[PBEsol] LiPF4 (P-43m): calculated bandgap energy = 3.3 eV
[PBE+D3(BJ)] MgZn2O3 (P63mc): calculated bandgap energy = 1.3 eV [lab value: MgZn2O3 (alloy, P63mc): band gap 3.99 eV (film, optical transmission)]
[PBE] ordered GeS0.5Se0.5, 2D sheet, biaxial strain ε_∥ = +2.4%: calculated bandgap energy = 1.5 eV
[PBE] Zr2SiC3 (Cm): calculated bandgap energy = 0.0 eV
[HSE06@PBE] Ba3MgNb2O9 (P-3m1): calculated bandgap energy = 4.7 eV
[HSE06] In4NP3 (R3m), -3% [1-100] uniaxial strain, lateral dimensions fixed (remark: doubtful: the step to a band edge, which was taken from another method's bands, may not hold here): calculated bandgap energy = 0.0 eV
[HSE06@PBE] ordered WS0.5Te1.5 (P3m1): calculated bandgap energy = 0.9 eV
[PBE0@PBE] InNO3 (R3m): calculated bandgap energy = 3.9 eV
[PBE0@PBE] GeSi2O6 (C2), -0.75% biaxial strain in the (001) plane: calculated bandgap energy = 7.3 eV
[PBE] HfMn (Pm-3m): calculated bandgap energy = 0.0 eV
[rev-vdW-DF2] MgSiAs2 (I-42d), at the lattice parameters of MgSiP2: calculated bandgap energy = 0.9 eV [lab value: unstrained MgSiAs2 (I-42d): optical gap 1.83 eV (at an unstated temperature)]
[PBE+D3(BJ)] ScSbSe2Te (R3m): calculated bandgap energy = 1.0 eV